DFT results

With PBE0, we obtain for monoclinic Ga2O3 an a-axis length of 12.273 Å, a lattice parameter b of 3.041 Å, a unit-cell edge length c of 5.807 Å and a lattice angle β of 103.82 °. Experiment gives it a = 4.982, c = 13.433 Å (298 K, on the paper's own axes).

Calculations on fluorite-type LaH2 in Fm-3m with rev-vdW-DF2 yield an a-axis length of 5.634 Å. In experiments on it, a = 5.663 Å (fluorite).

Calculations on cubic Pd2ZrGa in Fm-3m, #225 with revTPSS yield an a-axis length of 6.377 Å. Experiment gives Pd2ZrGa (Fm-3m) a = 6.375 Å (polycrystal, powder XRD).

With vdW-DF3-opt2, we obtain for fluorite-type PrH2 an a-axis length of 5.525 Å. Experiment gives it a = 5.51 Å (fluorite, 298 K).